formula & symmetry & functional & r2SCAN band gap without spin-orbit coupling [eV] & measured \\
\hline
Au$_2$MgO$_4$Pt & P2/m, No. 10 & r2SCAN & 0.10 & - \\
C$_{21}$H$_{19}$N$_3$O$_4$ & P1, No. 1 & r2SCAN & 3.22 & - \\
AgAlSe$_2$ & R$\bar{3}$m, No. 166 & r2SCAN & 1.35 & AgAlSe2 (I-42d): band gap 2.55 eV \\
Ag$_3$Mg$_2$O$_{16}$P$_5$ & P2/c, No. 13 & r2SCAN & 3.09 & - \\
Br$_6$CuRb$_2$Rh & P$\bar{3}$m1, No. 164 & r2SCAN & 0.49 & - \\
Li2BeH4 & P21/c & r2SCAN & 5.07 & - \\
La3As2O7Br & P42/mnm & r2SCAN & 3.50 & - \\
Fr$_4$HfTe$_4$ & I$\bar{4}$2m, No. 121 & r2SCAN & 2.60 & - \\
AsBrMgS$_2$ & C2/m, No. 12 & r2SCAN & 1.61 & - \\
ordered Cs$_{1.5}$Na$_{0.5}$CuCl$_3$ & P$\bar{3}$m1, No. 164 & r2SCAN & 2.45 & - \\
BiNa$_5$Se$_4$ & Immm, No. 71 & r2SCAN & 1.63 & - \\
CsCuLa$_2$S$_4$ & Cmcm, No. 63 & r2SCAN & 1.25 & - \\
TlAsO3 & R-3 & r2SCAN & 2.66 & - \\
AsHO$_4$Sr & P2/c, No. 13 & r2SCAN & 4.44 & - \\
ordered AuI$_{0.25}$Cl$_{0.75}$ & Cmm2, No. 35 & r2SCAN & 1.83 & - \\
Hf$_2$N$_2$O & P1, No. 1 & r2SCAN & 2.53 & - \\
BiTeAt & P3m1 & r2SCAN & 1.30 & - \\
C$_8$H$_8$N$_4$O$_2$S & Cc, No. 9 & r2SCAN & 4.02 & - \\
ClCuP & R$\bar{3}$m, No. 166 & r2SCAN & 0.22 & - \\
Ag$_2$Br$_8$Ca$_3$ & C2/m, No. 12 & r2SCAN & 3.59 & - \\
CsP$_2$S$_4$ScSe$_3$ & C2, No. 5 & r2SCAN & 1.97 & - \\
Cl$_4$GaHg & P$\bar{1}$, No. 2 & r2SCAN & 3.18 & - \\
CsPaOS2 & P2_1/m & r2SCAN & 2.50 & - \\
Li$_2$Rb$_2$Se$_4$Ti & P4$_2$/mcm, No. 132 & r2SCAN & 2.05 & - \\
Sr2CePtO6 & C2/m & r2SCAN & 1.67 & - \\
AsBaBiO$_5$ & C2/m, No. 12 & r2SCAN & 3.50 & - \\
BaO$_6$Sb$_2$ & P$\bar{3}$1m, No. 162 & r2SCAN & 3.79 & - \\
Bi$_2$CaO$_4$ & C2/c, No. 15 & r2SCAN & 3.03 & - \\
CuGaIrV & F$\bar{4}$3m, No. 216 & r2SCAN & 0.10 & - \\
C15H10O3 & Cc & r2SCAN & 2.28 & - \\
RbPSe2S & Immm & r2SCAN & 1.38 & - \\
As$_4$CdGa$_2$Sn & I$\bar{4}$2m, No. 121 & r2SCAN & 0.29 & - \\